We ran PBEsol on SrCaNb₂O₆ in P4mm, no. 99 and found that its density of states within about 0.4 eV of the Fermi level is 0.239 states/eV per atom.
When MnP-type PdGe in Pnma is calculated with WC, the formation energy is -0.48 eV per atom.
We ran rev-vdW-DF2 on a 2D form of ScHO₂ in Cmc2₁, no. 36 (1L) and found that its height between the outermost atoms is 6.323 Å, its lattice constant a is 3.270 Å and its lattice constant b is 4.005 Å.
When a RuCo₂(0001) slab in P3̄m1, no. 164 (t_film = 18.7 Å) is calculated with vdW-DF-C09, the density of states within about 0.2 eV of the Fermi level is 1.569 states/eV per atom, the spin polarisation near the Fermi level is -22.23 % and the largest spin moment on one atom is 1.465 μB.
We ran PBEsol on the (100) surface of VNbO4 in Imm2 (8.0 Å film) (remark: doubtful) and found that its density of states within about 0.2 eV of the Fermi level is 0.254 states/eV per atom and its spin polarisation near the Fermi level is 99.77 %.
When Ta₆GeSi in Pm3̄, no. 200 is calculated with PBEsol, the density of states within about 0.4 eV of the Fermi level is 0.937 states/eV per atom.
When MgZnSiO4 in Imma is calculated with PBEsol, the volume is 9.6 Å³ per atom.
When a neutral Te vacancy in a sheet of HfTaS2Te2 (36-atom cell) is calculated with PBE (remark: doubtful), the density of states within about 0.4 eV of the Fermi level is 0.416 states/eV per atom.
We ran PBEsol on the Si_Sb defect (site 1 of 4) in Al₃AsSb₂ in P3m1, no. 156 (1 out of 12) (remark: doubtful) and found that its net spin moment of the cell is 0.004 μB and its largest spin moment on one atom is 0.001 μB.
We ran LDA on Ga3AlB2AsSb5 in Cm and found that its energy of mixing from Ga3Al3AsSb5 and Ga3B3AsSb5 in the P1 structure is 34.35 meV/atom.
When the neutral Cᵢ defect in cubic Laves phase SrRh₂ (24-atom supercell, Sr-rich conditions) is calculated with r2SCAN (remark: doubtful), the formation energy is -0.64 eV.
We ran r2SCAN on the S_P defect in Al₃PAs₂ in P3m1, no. 156 (1 out of 4) (remark: doubtful) and found that its net spin moment of the cell is 0.106 μB and its largest spin moment on one atom is 0.004 μB.
We ran r2SCAN+D3(BJ) on CaHBr in P4/nmm and found that its volume is 19.3 Å³ per atom. In the lab, it shows a volume of 19.62 Å³/atom (diffraction).
We ran r2SCAN on a slab model of the (010) surface of CoPtSi₂ (~12 Å thick, indexed on the ordered crystal's axes, outermost Pt replaced by Pd) and found that its density of states within about 0.2 eV of the Fermi level is 0.265 states/eV per atom.
When a Pb₂SSe(100) slab in P4/nmm, no. 129 (t_film = 6.4 Å) is calculated with r2SCAN, the calculated smallest direct gap is 1.301 eV. Experimentally, bulk PbS0.5Se0.5 (alloy, Fm-3m) has a band gap of 0.33 eV (300 K).
We ran PBE+D3(BJ) on the neutral V_Sb defect (site 1 of 3) in BiSb₃Te₆ in Cm, no. 8 (30-atom simulation cell, with respect to the elemental phases) and found that its formation energy is 1.71 eV.
When a MnFe₂CoNi₂(001) slab in P2/m, no. 10 (t_film = 18.3 Å) is calculated with PBE, the surface energy is 1.84 J/m².
When the (110) surface of L10 NiPt in P4/mmm (3.8 Å film) is calculated with LDA (VWN), the magnetic moment is 0.58 μB per atom.
When the I_Cl defect in tetragonal LaOCl (1 out of 16) is calculated with HSE06, the calculated widest gap near the Fermi level is 5.462 eV and the calculated gap between filled and empty levels is 5.462 eV.
We ran PET-OMat-S (machine-learned potential) on Sn2GeSi in P3m1 and found that its elastic constant C44 is 20.13 GPa.
When a SiC₃(112̄0) slab in R3m, no. 160 (t_film = 4.2 Å) is calculated with PBEsol, the mean distance to the nearest neighbour is 1.553 Å, the distance between the film's outermost nuclei is 3.144 Å and the shortest distance between two atoms is 1.423 Å.
We ran PBE on a neutral F interstitial in Ca6MnN5 in P63/mcm (24-atom cell) and found that its net spin moment of the cell is 3 μB and its largest spin moment on one atom is 1.672 μB.
We ran PBE on the neutral V_As defect (next to 2 Al and 2 Ga) in Ga₂AlAs₂Sb in Imm2, no. 44 (30-atom host supercell) and found that its calculated gap between filled and empty levels is 0.000 eV.
When orthorhombic SiP in Cmc21 is calculated with LAK (remark: doubtful: it includes the strain energy of another functional's geometry), the formation energy is -0.16 eV per atom. Experiment gives it a formation enthalpy of -62 kJ/mol (298 K, relative to white phosphorus).